Computed values

When AlGaS$_{3}$ (R32) is calculated with PBE, the average volume per atom is 18.1 A^3/atom.
We ran PBEsol on GaAs and found that its Hill shear modulus is 43.26 GPa, its modulus of elasticity (Hill average) is 107.5 GPa, its single-crystal elastic constant C11 is 109.8 GPa, its single-crystal elastic constant C12 is 49.59 GPa and its single-crystal elastic constant C44 is 55.17 GPa. When it is measured, the shear modulus is 48.7 GPa, the Young's modulus is 120.4 GPa (zincblende, isotropic polycrystal average), the C11 is 118.77 GPa (β-ZnS type, single crystal, 298 K), the C12 is 53.8 GPa (cubic, single crystal) and the C44 is 59.6 GPa (zincblende).
When WP (Fm-3m) is calculated with TPSS (remark: doubtful: it includes the strain energy of another functional's geometry), the relative energy E$_{rel}$ vs. the WC-type polymorph is 823.0 meV atom⁻¹.
We ran MACE-MPA-0 (machine-learned potential) on MoTiSi$_{2}$ (P2$_{1}$/m) (remark: doubtful: it relaxed to a cell whose proportions differ from the given one's by over 8%) and found that its compression modulus is 167 GPa.
When Bi3AsO7 (P-1) (+1% biaxial strain in the (001) plane) is calculated with PBE, the longest As–X distance (X = first-shell neighbor) is 1.980 angstrom and the lattice strain perpendicular to the (001) planes is -0.570 %.
When SnZr$_{3}$S$_{8}$ (Imm2) is calculated with r²SCAN+D3(BJ)-ATM, the average volume per atom is 22.8 A^3/atom.
We ran r²SCAN on Mn4GaAlO7 (P63/mmc) and found that its magnetic moment is 0.00 μB/atom.
We ran PBE on SnSiO$_{4}$ (P$\bar{4}$2$_{1}$m) (+0.75% biaxial strain in the (001) plane) and found that its average volume per atom is 10.3 A^3/atom.
When a two-dimensional structure of CPH$_{6}$F is calculated with PW91, the harmonic mean of the directional hole effective masses is 3.221 mₑ.
When RhV$_{9}$Ca (P6$_{3}$/mmc) is calculated with PBE, the a is 6.847 angstrom and the lattice constant c is 8.856 angstrom.
When Al$_{2}$GaInO$_{6}$ (Cm) (+0.75% biaxial strain in the (010) plane) is calculated with PBE0@PBE, the theoretical band gap is 5.14 eV.
When AlInPAs (Pmm2) (on the lattice of InGaPAs) is calculated with PET-OMat-S (machine-learned potential), the wavenumber of the lowest-lying optical phonon at the Brillouin zone centre (negative if imaginary) is 79.90 cm-1.
When Cd$_{4}$HgTe$_{5}$ (I$\bar{4}$) (on the lattice of HgZn4Te5) is calculated with r²SCAN, the theoretical band gap is 1.34 eV. In experiments on unstrained Cd4HgTe5 (alloy, F-43m), the band gap is 1.05 eV (300 K, optical transmission).
We ran PBEsol on AlGa$_{3}$In$_{2}$Sb$_{6}$ (Pmm2) (-2.4% biaxial strain in the (100) plane) (remark: doubtful) and found that its strain energy per atom is 10.05 meV atom⁻¹.
When CuPt$_{2}$Co$_{5}$ (P3m1) (+0.5% biaxial strain in the (0001) plane) is calculated with EAM (force field), the strain energy per atom is 0.527 meV atom⁻¹ and the mean in-plane stress σ$_{∥}$ (positive = tensile) is 1.415 GPa.
We ran TPSS on NiFe$_{2}$ (P$\bar{3}$m1) and found that its density of states N(E) averaged over approximately E$_{F}$ ± 0.2 eV is 1.128 states/eV per atom, its ⟨v$_{F}$⟩ is 2.868 10⁵ m/s, its spin polarization near the Fermi level is -69.09 % and its largest atomic spin magnetic moment is 2.564 μB.